Computed values

Compound & Space group & Functional & ρ$_{calc}$ [g cm⁻³] & avg. NN distance r$_{NN}$ [Å] & Lattice constant a [Å] & c lattice constant [Å] & Mean Bi-site bond distance (CN = 7) [Å] & measured \\
\hline
trigonal Ca-Mg-Bi compound CaMg$_{2}$Bi$_{2}$ & P$\bar{3}$m1 & DFT-PBE & 5.487 & 3.023 & 4.787 & 7.726 & 3.117 & density = 5.8 g/cm³ (Al2CaSi2 type, direct density measurement), a = 4.724, c = 7.651 Å (173 K, diffraction) \\